Simulation summary

## Ga3AlSb4 [P-43m, #215]
DD-r²SCANH with spin-orbit coupling results
excess of the smallest direct bandgap over the fundamental bandgap at the DD-r2SCANH level: 0.04 eV

## Nb5Sn [P-3m1], (01-12) surface
r2SCAN results
work function Φ: 4.4 eV

## Hf2GaSb3 [P-4m2]
r2SCAN results
atomic volume: 22 Å³ per atom

## SrBi2O6 [P-31m, #162], bands: hse06, direction: fastest, kelvin: 300, field: 100, length: 50
ensemble Monte Carlo (on r²SCAN's valleys corrected by HSE06) results
maximum electron drift velocity: 1.65 10⁷ cm/s
electric field to reach 90% of the maximum electron drift velocity: 320 kV/cm
v_drift (electrons, F = 100 kV/cm): 0.79 10⁷ cm/s
mean electron energy ⟨E⟩ (F = 100 kV/cm): 0.053 eV
mean electron velocity over the first 50 nm of travel (E = 100 kV/cm): 0.76 10⁷ cm/s
electron drift mobility in the field direction from Monte Carlo simulation: 110 cm² V⁻¹ s⁻¹

## Lu2ZnS4 [Pnma, #62]
r2SCAN results
ρ_calc: 5.68 g/cc
decomposition energy (negative if stable): 12 meV/atom
cohesive energy of the solid: 5.06 eV atom⁻¹

## HfCr2 [Fd-3m], elements: metals
PBEsol results
lowest antisite pair formation energy: 2.54 eV

## CsUVO6 [P21/c, #14]
HSE06 results
theoretical minimum direct band gap: 3.90 eV
theoretical band gap including spin-orbit coupling: 3.63 eV

## HoRhO3 perovskite
HSE06 results
remark: 4f levels left out
theoretical minimum direct band gap: 2.69 eV
theoretical band gap including spin-orbit coupling: 2.67 eV

## Pt2Cu [Pnma]
r2SCAN results
theoretical band-gap energy: 0.0 eV

## La3Ir2 [R-3, #148]
r2SCAN results
shear modulus: 14 GPa
Young's modulus (Y): 40 GPa

## Bi2MgO5 [Pbca, #61]
HSE06 results
theoretical minimum direct band gap: 1.87 eV

## SrMg2N2 [P-3m1, #164]
r2SCAN results
bulk elastic modulus: 102 GPa

## U2O2Se [P-3m1, #164], (01-11) face
RPBE results
H adsorption energy (RPBE): 0.48 eV

## beta-arsenic tritelluride [R-3m, #166], (0001) face, against: water
band alignment in G0W0 (on r²SCAN's bands) results
E_vac − E_VBM at the G0W0 level: 5.23 eV
depth of the G0W0 quasiparticle conduction band edge below the vacuum level: 4.82 eV
E_CBM − E(H⁺/H₂) at pH 7 (G0W0, vacuum energy scale): -0.80 eV
hole driving force for water oxidation (G0W0, pH 7): -0.02 eV
G0W0 min(HER margin, OER margin) at pH = 7: -0.80 eV

## Al3BC [P63/mmc, #194], (10-10) face
r2SCAN results
surface energy σ: 1.8 J/m^2

## Nb2Pt3 [Immm, #71]
r2SCAN results
shear modulus: 109 GPa
Young's modulus (Y): 285 GPa

## Ga2Ge2O7 [C2/c, #15], (001) face
r2SCAN results
surface energy σ: 1.1 J/m^2

## TbNi2Si2 [I4/mmm]
r2SCAN results
ρ_calc: 7.45 g/cc
decomposition energy (negative if stable): -58 meV/atom
N(EF): 0.59 per eV per atom

## Ti6Nb17MoO36 [P1, #1]
r2SCAN results
formation energy: -2.8 eV atom⁻¹

## Cu2SBr [I-42d, #122], (213) face
r²SCAN+rVV10 results
surface energy σ: 0.5 J/m^2

## Li2CuO2 (lithium cuprate) [Immm, #71]
r²SCAN+U results
max. atomic moment: 0.66 μ_B
saturation magnetization: 0.00 T
lowest energy among non-FM spin configurations, referenced to FM: -3 meV per magnetic atom
observed: ordered moment = 0.963 μB (orthorhombic Immm, single crystal, for Cu, 2 K, single-crystal neutron diffraction), saturation moment per atom = 0.198 μB (single crystal, in a saturating field, 1.45 K, pulsed-field magnetization to 60 T)

## Mg2O(OH)2 [P-3m1, #164]
the RPA on parting layers (on PBEsol's orbitals, with r²SCAN+rVV10's spacing and relaxation) results
exfoliation energy per unit area at the RPA level: 22.3 meV/Å²

## NiGaSi [F-43m, #216], (110) face, no spin
r2SCAN results
surface energy σ: 1.5 J/m^2

## ZrB (zirconium monoboride) [Cmcm, #63]
PBEsol results
shear modulus: 130 GPa
Young's modulus (Y): 314 GPa